Calculated properties

Formula	Symmetry	System	Functional	Remark	Result	observed
ordered Ge0.9Si0.1	#8	neutral germanium vacancy (V_Ge) (site 7 of 9), Si-rich limit, 30-atom supercell	RPBE	doubtful: it includes the strain energy of another functional's geometry	formation enthalpy 1.1 eV	-
Y3SiF5	#189	neutral fluorine vacancy (V_F) (3-fold site), supercell of 27 atoms	LDA	doubtful	net spin magnetic moment per cell 0.333 Bohr magnetons; maximum spin magnetic moment on a single atom 0.116 Bohr magnetons	-
NbSn3S8	#164	two-dimensional crystal, 2-layer	PBE+D3(BJ)	doubtful: the cells may differ in a second way, such as a distortion that only some of them made, so their differences needn't come from the stated change	cleavage energy 0.3 J/m2	-
MgCd2SeTe2	#8	(010) facet, t_film = 6.7 Å	PBE	-	E_vac − E_CBM 3.7 eV	-
ordered Mg0.25Zn0.75O	#221	phosphorus substituting for oxygen (P_O) (next to 2 Mg and 4 Zn), substituted fraction x = 1/16	r2SCAN	doubtful: the moment doesn't fit the electron count, so bands are partly filled on this k-mesh	calculated maximum gap around the Fermi energy 0.964 eV; calculated energy gap between occupied and unoccupied states 0.000 eV	Mg0.25Zn0.75O (alloy, wurtzite, P63mc): band gap = 3.8 eV (film, 300 K, optical absorption)
1T-SnSSe	-	two-dimensional crystal, 3-layer	HSE06@PBE	doubtful	VBM depth below vacuum 6.1 eV	-
Ga2NP	#160	carbon substituting for nitrogen (C_N), substituted fraction x = 1/7	LDA	-	mean density of states in a window of roughly ±0.4 eV centred on EF 0.102 states/eV per atom	-
D019 MoCo3	-	(10-10) facet, t_film = 4.4 Å	PBE	-	mean density of states in a window of roughly ±0.2 eV centred on EF 1.201 states/eV per atom; spin polarisation of the electronic states near the Fermi level -43.50 %; maximum spin magnetic moment on a single atom 1.525 Bohr magnetons	-